orthorhombic WP, +2% equibiaxial strain in (010); LDA; average DOS within approximately ±0.2 eV of the Fermi level 0.482 states/eV per atom; E_strain 17.31 meV per atom; mean in-plane stress (negative in compression) 9.444 GPa
AuCs2F in R-3m; WC; calculated electronic band gap 2.38 eV
InFeB2O6 in R-3, -1% uniaxial strain along [11-20]; r²SCAN (remark: not the ground state); highest spin moment of any atom 4.128 μB; E_strain 0.826 meV per atom; uniaxial stress (tension positive) -2.719 GPa
AlRu in I41/amd; GGA-PBEsol; heat of formation -0.31 eV atom⁻¹ [experiment: AlRu (Pm-3m): formation enthalpy = -109 kJ/mol (calorimetry)]
AuRbS2 in Pmmm; MGGAC; direction-averaged hole mass m_h (harmonic mean) 0.881 mₑ
Pb2BeS3 in Immm; GGA-PBEsol (remark: without LO-TO splitting); highest Γ-point phonon frequency 332 1/cm
MgCd3S4 in C2/m; GGA-PBEsol; calculated electronic band gap 0.46 eV
NiIr2 in P-3m1, uniaxial [11-20] strain of -1%; r2SCAN+rVV10; magnetic moment per atom 0.19 μB per atom
PdPtLa2P2 in P-6m2, -1% equibiaxial strain in (0001); HSE; V/N 20.8 A^3/atom
A15 Cr3Pt in Pm-3n; HSEsol; average DOS within approximately ±0.2 eV of the Fermi level 0.962 states/eV per atom
In2Er2S in R-3m; GGA-PBEsol; average DOS within approximately ±0.2 eV of the Fermi level 3.175 states/eV per atom; spin polarization near the Fermi level -79.97 %; highest spin moment of any atom 2.440 μB
Sn2HfS6 in R-3; optPBE-vdW (remark: without LO-TO splitting); highest Γ-point phonon frequency 314 1/cm
TaTlK2Se4 in I-42m, keeping the Rb2TlTaSe4 lattice; r2SCAN+D3(BJ)-ATM (remark: without LO-TO splitting); highest Γ-point phonon frequency 270 1/cm
Mo in R-3m; GGA-PBEsol; V/N 15.6 A^3/atom [experiment: Mo (Im-3m): volume = 15.57 Å³/atom (diffraction)]
SnCdPbSe3 in P3m1, keeping the PbCdSnS3 lattice; r²SCAN; average nearest-neighbour interatomic distance 2.842 Å; avg. NN distance at the Se site (6 neighbors) 2.878 Å
CaZn3Te4 in P-4m2; PBEsol+U; conduction-band effective mass 0.12 mₑ